DFT results

| crystal | space group | system | lab value | method | remark | result |
|---|---|---|---|---|---|---|
| monoclinic wolframite-type CuWO4 | P2/c | - | CuWO4 (triclinic cuproscheelite, P-1): ordered moment = 0.67 μB (for Cu) | PBEsol | not the ground state | density of states within about 0.4 eV of the Fermi energy 0.324 states/eV per atom; spin polarization around the Fermi energy -44.16 %; Hill shear modulus 41.52 GPa; VRH-averaged elastic modulus E 111.5 GPa; maximum spin magnetic moment on a single atom 0.617 μB; Hill-averaged Poisson ratio 0.342 |
| Hg2SnSTeSe | No. 63 | - | - | r2SCAN+rVV10 | - | density of states within about 0.4 eV of the Fermi energy 0.321 states/eV per atom |
| AlCrRh4Ga2 | No. 123 | - | - | PBEsol | - | density of states within about 0.4 eV of the Fermi energy 0.554 states/eV per atom; Hill shear modulus 86.38 GPa; VRH-averaged elastic modulus E 228.7 GPa; maximum zone-centre phonon frequency ω_max of the modelled cell 326.1 cm^-1; maximum spin magnetic moment on a single atom 2.724 μB; Hill-averaged Poisson ratio 0.324 |
| TaNb2Ni2Al7 | Cm | -1.5% uniaxial strain along [010] | - | PBEsol | - | density of states within about 0.4 eV of the Fermi energy 0.604 states/eV per atom; energy relative to the unstrained structure 2.878 meV/atom; tension-positive uniaxial stress -4.157 GPa |